DFT results

revPBE run on Ga8P5As3 in Pm, #6, +1% isotropic strain within the (100) plane finished: calculated lowest direct bandgap = 0.712 eV
DFT-PBEsol run on PtHgO2 in P21/c, #14, uniaxial strain ∥ [010]: +2%, transverse dimensions constant finished: calculated lowest direct bandgap = 0.934 eV
HSE06@PBE run on ZrSi2O6 in C222, #21 finished: calculated lowest direct bandgap = 6.959 eV
HSEsol run on ScTaO4 in P-4m2, #115 finished: calculated lowest direct bandgap = 4.292 eV
DFT-PBE run on KBe2BO3F2 in R32, -0.8% uniaxial strain along [11-20] finished: calculated lowest direct bandgap = 6.262 eV; vs experiment: unstrained KBe2BO3F2 (R32): optical gap 8.43 eV (UV absorption edge)
DFT-HSE06 run on Al2O3 in R-3, #148, -3% isotropic strain within the (0001) plane finished: calculated lowest direct bandgap = 8.061 eV; vs experiment: unstrained Al2O3 (α, R-3c): band gap 8.8 eV (300 K)
HSE06@PBE run on Li2TaNbO6 in R-3, #148, +1.6% isotropic strain within the (0001) plane finished: calculated lowest direct bandgap = 4.851 eV
DFT-PBEsol run on cubic LaAlO3 finished: calculated lowest direct bandgap = 3.525 eV; vs experiment: LaAlO3 (R-3c): band gap 5.6 eV (single crystal, optical measurement)
DFT-HSE06 run on cubic Na3Sb in Fm-3m, #225 finished: calculated lowest direct bandgap = 1.126 eV; vs experiment: Na3Sb (hexagonal, P63/mmc): band gap 1.1 eV (n-type photocathode)
HSE06@PBE run on SiGe5N8 in R-3m, +6.75% shear strain between [11-20] and [1-100] finished: calculated lowest direct bandgap = 2.755 eV
GW (G₀W₀@PBE) run on MoSeTe in P63mc finished: calculated lowest direct bandgap = 1.569 eV
DFT (LDA) run on SnSi3C4 in Amm2, #38, uniaxial strain ε = -1.6% along [100] finished: calculated lowest direct bandgap = 1.189 eV
GLLB-SC run on GaAlAs2 in P3m1, #156 finished: calculated lowest direct bandgap = 1.379 eV
RPBE run on LaLuAl2O6 in P4/mmm finished: calculated lowest direct bandgap = 3.721 eV
LDA (VWN) run on SiC in P63/mmc, #194, external pressure of 4 GPa (remark: doubtful: the gap is so narrow that the bands may be crossed or inverted) finished: calculated lowest direct bandgap = 0.490 eV; vs experiment: SiC (3C, F-43m) at ambient pressure: smallest direct gap 5.8 eV (X5v-X1c critical point transition, assigned with band calculation, reflectivity)
DFT-r2SCAN run on ScNbO4 in P21, #4 finished: calculated lowest direct bandgap = 3.166 eV; vs experiment: ScNbO4 (monoclinic wolframite-type, P2/c): band gap 4.8 eV (powder, UV-vis diffuse reflectance)